Calculated properties

Q: What does GGA-PBE give for ZnBa3P2S in P4/mmm (under 0.5 GPa)?
A: The frequency of the lowest Γ-point optical mode (negative values denote imaginary frequencies) is 31.05 1/cm.

Q: What does PBE+D3(BJ) give for MoWS2Se2 in P3m1 (-2.4% equibiaxial strain in (0001))?
A: The volume is 18 Å^3/atom.

Q: What does GGA-PBE give for Mg2AsCl in P3m1 (ε_biax = +2.4% in the (0001) plane, all other strains zero)?
A: The calculated energy band gap is 1.3 eV.

Q: What does PET-OMAD-S (machine-learned potential) give for SnPb4Te5 in I4/mmm?
A: The VRH shear modulus G is 20.52 GPa, the E_VRH is 52.82 GPa, the c11 is 69.36 GPa, the c12 is 51.81 GPa, the c13 is 3.14 GPa and the c33 is 117.4 GPa.

Q: What does GGA-PBEsol give for Ga2InSb3 in I-4m2 (remark: without LO-TO splitting)?
A: The top zone-centre optical mode is 208 1/cm.

Q: What does GGA-PBE give for Co6ZrHfB in P4mm (-1.2% equibiaxial strain in (100))?
A: The density of states N(E) averaged over approximately EF ± 0.2 eV is 0.684 states/eV per atom, the spin polarization P close to the Fermi level is -60.65 %, the maximum site-projected spin moment is 0.756 μB, the ΔE vs. the undeformed cell is 3.895 meV per atom and the mean in-plane stress (negative in compression) is -4.423 GPa.

Task: estimate the GGA-PBE result for CaPbTe2 in P4/mmm (+2.4% biaxial strain in the (001) plane, other dimensions held).
Answer: mean nearest-neighbour distance 3.244 Å, shortest Pb nearest-neighbour distance 3.244 Å and first-shell Pb bond distance (max.) 3.326 Å

Q: What does MACE-MPA-0 (machine-learned potential) give for Ba2PNbO6 in P4/mmm (remark: doubtful: it relaxed to a cell whose proportions differ from the given one's by over 8%)?
A: The volume is 15 Å^3/atom.

Task: estimate the optB86b-vdW result for TaWO4 in P-6m2 (-1.5% biaxial strain in the (0001) plane).
Answer: density of states N(E) averaged over approximately EF ± 0.2 eV 0.498 states/eV per atom

Q: What does GGA-PBE give for PbHfMgSrO6 in Pmm2 (same cell size and shape as SrMgHfTiO6)?
A: The conduction-band effective mass is 0.46 m₀.

Task: estimate the GGA-PBEsol result for GdN in Fm-3m (at 4 GPa).
Answer: net magnetization 3.5 μ_B/atom
Experiment gives GdN (Fm-3m) at ambient pressure a saturation moment per atom of 3.3 μB (0 K).

Task: estimate the r2SCAN meta-GGA result for Ti2LuCsO6 in Amm2 (under 1.5 GPa).
Answer: conduction-band effective mass 1.71 m₀

Task: estimate the r2SCAN meta-GGA result for VTiSi2 in Pmmm.
Answer: bulk elastic modulus 156 GPa

Task: estimate the r2SCAN meta-GGA result for SnSi2O6 in C2 (under 9 GPa).
Answer: hole effective mass mh* harmonically averaged over directions 2.563 m₀

Task: estimate the PBE0@PBE result for a 2D form of BiSbS3 (+2.4% in-plane biaxial strain).
Answer: calculated min. direct gap 2.714 eV

Task: estimate the DFT-LDA result for Zr2NbCN2 in Cm (Cm order with 67% unlike pairs) (remark: doubtful: it includes the strain energy of another functional's geometry).
Answer: ΔEf -1.4 eV/atom

Task: estimate the GGA-PBE result for cubic PbVO3 in Pm-3m (at 12 GPa).
Answer: calculated energy band gap 0.0 eV

Q: What does GW (G₀W₀@PBE) give for moissanite-6H (SiC)?
A: The calculated min. direct gap is 4.051 eV.
Measurements on SiC (cubic, F-43m) find a smallest direct gap of 6.0 eV (300 K).

Q: What does PBE+D4 give for Sb2OSe2 in P4/nmm (uniaxially strained by -1% along [100])?
A: The ΔE vs. the undeformed cell is 0.638 meV per atom and the uniaxial stress σ (positive in tension) is -0.897 GPa.

Q: What does WC give for rocksalt LaTe?
A: The volume is 33 Å^3/atom.
Experimentally, it has a volume of 32.91 Å³/atom (diffraction).

Task: estimate the PET-OMat-S (machine-learned potential) result for Pb4S3Se in Pmmm (-3.6% equibiaxial strain in (001)).
Answer: volume 27 Å^3/atom

Task: estimate the r2SCAN meta-GGA result for HfZr3O8 in Pmm2.
Answer: calculated energy band gap 4.7 eV

Task: estimate the GGA-PBEsol result for PbGeSi4N8 in F-43m.
Answer: conduction-band effective mass 0.20 m₀

Q: What does GGA-PBEsol give for PbZnS2 in R-3m?
A: The volume is 20 Å^3/atom.